TiSi3O8 (P3) was studied in revPBE (remark: doubtful), where its harmonic mean of the directional hole effective masses equals 2.152 m_0. Within PBE, rock-salt LaP (Fm-3m) (+2.4% biaxial strain in the (001) plane) (remark: without LO-TO splitting) is found to have a highest optical phonon frequency at Γ of 179 cm^-1. GaYN2 (Cm) was studied in PET-OMAD-S (machine-learned potential), where its E_form equals -0.97 eV per atom. PtAu4 (Im-3m) (in the PtHg4 lattice) was studied in LDA, where its calculated band gap E_g equals 0.00 eV. Within PBE, TiNb2MoCo8 (P-4m2) (-2% (100) biaxial strain) is found to have an electronic DOS in a window of about ±0.4 eV centered on the Fermi energy of 1.544 states/eV per atom, a spin polarisation of the electronic states near the Fermi level of -10.77 %, a maximum local spin moment of 0.522 Bohr magnetons, an energy relative to the unstrained structure of 14.03 meV/atom and a mean in-plane stress σ_∥ (positive = tensile) of -8.965 GPa. Within rev-vdW-DF2, CrVS2Se2 (P3m1) is found to have an E_form of -0.76 eV per atom. TaNO (C2/m) (uniaxial [100] strain of +1.6%, laterally clamped) was studied in PBEsol (remark: doubtful), where its average electron effective mass equals 0.83 m_0. Within LDA, Sc2AlGaO6 (R3) (+1.2% biaxial strain in the (0001) plane) is found to have an average electron effective mass of 0.60 m_0. Si5CGe4 (Imm2) (+1.5% (001) biaxial strain) was studied in MACE-MPA-0 (machine-learned potential) (remark: without LO-TO splitting), where its highest optical phonon frequency at Γ equals 503 cm^-1. Within PBEsol, CuAlCr4S8 (F-43m) (at 12 GPa) is found to have a V/N of 15.4 Å3/atom. half-Heusler TaFeSb (F-43m) (uniaxial [110] strain of +3%) was studied in LDA+SOC, where its average electron effective mass equals 0.35 m_0. Within Stillinger-Weber (force field), Zn4Te2SSe (Amm2) (P = 2 GPa) is found to have a V/N of 24.3 Å3/atom. Within r2SCAN, NbP (P-6m2) (-1.5% (10-10) biaxial strain) is found to have an electronic DOS in a window of about ±0.2 eV centered on the Fermi energy of 0.262 states/eV per atom, an average Fermi velocity of 3.409 10⁵ m/s, an energy relative to the unstrained structure of 8.980 meV/atom and a mean in-plane stress σ_∥ (positive = tensile) of -5.702 GPa. Within PBE, cubic Mn3Ga (Fm-3m) (-1% (001) biaxial strain) (remark: not the ground state) is found to have an average Fermi velocity of 1.494 10⁵ m/s, a maximum local spin moment of 1.315 Bohr magnetons, an energy relative to the unstrained structure of 0.574 meV/atom and a mean in-plane stress σ_∥ (positive = tensile) of -0.828 GPa. Measurements on unstrained Mn3Ga (D0_22, I4/mmm) find an ordered moment of 3.29 μB (for Mn, 2b site, total magnitude, tilted 21 deg from c-axis, neutron diffraction). Within PBE, Cs2TaCl6 (Fm-3m) is found to have a ρ of 3.694 g cm⁻³, a mean nearest-neighbour distance of 2.719 Å, an a of 10.59 Å and a mean distance between the tantalum site and the 6 closest atoms of 2.425 Å. In the lab, it shows a = 10.271 Å (200 K, diffraction). Within MACE-MPA-0 (machine-learned potential), a two-dimensional structure of WMoTe4 (in-plane strain: +4.8%, biaxial) is found to have an energy relative to the unstrained structure of 48.86 meV/atom and a mean in-plane stress (σ_xx + σ_yy)/2 (negative in compression) of 3.950 N/m. wurtzite ZnO (P6_3mc) (uniaxial [0001] strain of -0.5%) was studied in PBE, where its V/N equals 12.4 Å3/atom. As measured, unstrained ZnO (P63mc) has a volume of 11.90 Å³/atom (298 K, diffraction). VMn2 (P-3m1) was studied in PBEsol, where its DOS at E_F equals 1.197 states/eV per atom and its average Fermi velocity equals 3.251 10⁵ m/s. Within TPSS, HfTiO4 (I4_1md) is found to have a harmonic mean of the directional hole effective masses of 2.133 m_0. Within PBE, ZrNF (P4_2/mmc) (remark: doubtful: it includes the strain energy of another functional's geometry) is found to have an energy relative to the ordered F-43m structure of 277.0 meV/atom. PtNi4CuAl6 (Pm) (uniaxial [010] strain of +1.5%, laterally clamped) was studied in PBEsol, where its mean nearest-neighbour distance equals 2.501 Å, its minimum distance from Ni to its nearest neighbors equals 2.465 Å and its longest Ni–X distance (X = first-shell neighbor) equals 2.964 Å. Within PET-OMat-S (machine-learned potential), In2Ga3AlAs6 (Cm) (uniaxial [100] strain of -2%) is found to have a V/N of 25.4 Å3/atom. MgCd3Te4 (P3m1) (uniaxial [11-20] strain of +2%) was studied in LDA, where its energy relative to the unstrained structure equals 1.532 meV/atom and its axial stress under uniaxial loading (tensile positive) equals 0.769 GPa. Within PET-MAD-S 1.6+D3(BJ) (machine-learned potential), trigonal Te (+0.75% shear deformation between [1-100] and [11-20]) (remark: without LO-TO splitting) is found to have a highest optical phonon frequency at Γ of 136 cm^-1. In the lab, unstrained Te (P3221) shows a highest zone-centre phonon of 142 cm⁻¹ (Raman). 2H-SnS2 (P-3m1) (+1% (0001) biaxial strain) was studied in PBE+D3(BJ), where its strain along the (0001) plane normal equals -0.976 %. Within PBE, Ge3Sn (Cmmm) is found to have a calculated band gap E_g of 0.00 eV. YCu2Er (Fm-3m) (in the YCu2In lattice) was studied in PBEsol, where its θ_D from elastic constants equals 293.2 K. Within PBEsol, CdGeAs4P2 (P-6m2) (P = 3 GPa) is found to have an a of 3.558 Å, a c lattice constant of 13.16 Å, a ρ of 6.295 g cm⁻³, a mean nearest-neighbour distance of 2.574 Å, a minimum distance from Ge to its nearest neighbors of 2.661 Å and a longest Ge–X distance (X = first-shell neighbor) of 2.661 Å. Zn3HgSeTe3 (R3m) was studied in PET-OMat-S (machine-learned potential), where its E_form equals -0.40 eV per atom. Within PBE, AlSb (Pa-3) is found to have an E_form of -0.07 eV per atom. Experiment gives AlSb (zincblende, F-43m) a formation enthalpy of -50.2 kJ/mol (300 K). AuCuHg2Si2 (F222) was studied in PBEsol, where its a equals 5.309 Å, its unit cell dimension b equals 8.335 Å, its c lattice constant equals 9.559 Å, its ρ equals 11.27 g cm⁻³, its mean nearest-neighbour distance equals 2.686 Å and its minimum distance from Au to its nearest neighbors equals 2.654 Å. VMnO3 (R32) was studied in SevenNet-l3i5 (machine-learned potential), where its minimum optical phonon frequency ω_min at the Γ point (imaginary modes negative) equals -144.1 cm^-1.